Simulation summary

- β-gallium sesquioxide, ε_[100] = -1.6%, uniaxial: DFT (r2SCAN) maximum distance from Ga to its first-shell neighbors 2.080 Å, mean ε_trans 0.474 %
- GaAl2BN4 in I-4, no. 82, (001) biaxial strain, ε∥ = -3%, ε⊥ = 0: DFT (r2SCAN) calculated band-gap energy 3.81 eV
- AcLaTl2Se3S in Pm, no. 6: SG4 maximum zone-centre phonon frequency ω_max of the modelled cell 205.2 1/cm, alloy formation enthalpy from the P2/m parent compounds AcLaTl2Se4 and AcLaTl2S4 2.609 meV per atom
- Ag5Li in Pmmm, no. 47: DFT (LDA) cell volume per atom 15.7 Å³/atom
- double perovskite strontium aluminum tantalate in Fm-3m, no. 225, (110) plane strained biaxially by +1%: DFT-PBEsol static dielectric constant ε0 28.0 [experimental value: unstrained Sr(Al0.5Ta0.5)O3 (cubic, Fm-3m): static permittivity = 11.78 (ordered)]
- Cs3CuF6 in P-1, no. 2, at 2 GPa: DFT-PBEsol cell volume per atom 19.1 Å³/atom
- NaK2F3 in I4/mmm, no. 139: DFT-PBEsol bulk modulus B0 35 GPa
- Sr3CaSe8 in P2, no. 3, ε_[001] = +2.4%, uniaxial: hybrid DFT (HSE06) frequency of the lowest Γ-point optical mode (negative values denote imaginary frequencies) 52.11 1/cm
- Mg4SiGeO8 in F-43m, no. 216: HLE16 direction-averaged optical dielectric constant 2.795, isotropically averaged refractive index n(λ → ∞) 1.672, birefringence (ne − no) 0.000
- strontium metatantalate (SrTa2O6) in C2/m, no. 12, under +1.2% shear between [100] and [010]: r2SCAN-L energy relative to the unstrained structure 0.315 meV per atom, τ_shear 0.554 GPa
- MnFe2Ga in Fm-3m, no. 225: DFT-PBEsol (remark: not the ground state) magnetization M 0.51 μB/atom
- TiGe in Immm, no. 71: DFT-PBEsol density of states within about 0.2 eV of the Fermi energy 0.690 states/eV per atom
- ScGaO3 in R32, no. 155: DFT (LDA) cell volume per atom 10.4 Å³/atom
- MoP in P-6m2, -1% biaxial strain in the (11-20) plane: hybrid DFT (HSE06) calculated band-gap energy 0.00 eV [experimental value: unstrained MoP (P-6m2): band gap = 0 eV (a metal, no gap)]
- Ca3NF3 in Pm-3m, no. 221: PET-OMAD-S (machine-learned potential) bulk modulus B0 77 GPa
- B3PAsSb in P3m1, no. 156: PBEsol+D3(BJ) directionally averaged hole effective mass (harmonic mean) 0.265 m0